First-principles data

[r2SCAN+rVV10] AgBiP2S6 (P-1): atomic volume = 21.9 Å^3/atom [expt.: volume 21.67 Å³/atom (293 K, diffraction)]
[r2SCANh] perovskite rubidium manganese fluoride: atomic volume = 15.0 Å^3/atom
[AFQMC] α-bismuth triborate (No. 5), r²SCAN-relaxed geometry (remark: in a supercell of 10 atoms, carried to the infinite crystal by the RPA): atomic volume = 11.2 Å^3/atom [expt.: volume 11.13 Å³/atom (diffraction)]
[HSEsol] sulvanite Cu3VS4 (P-43m): atomic volume = 19.4 Å^3/atom [expt.: volume 19.59 Å³/atom (diffraction)]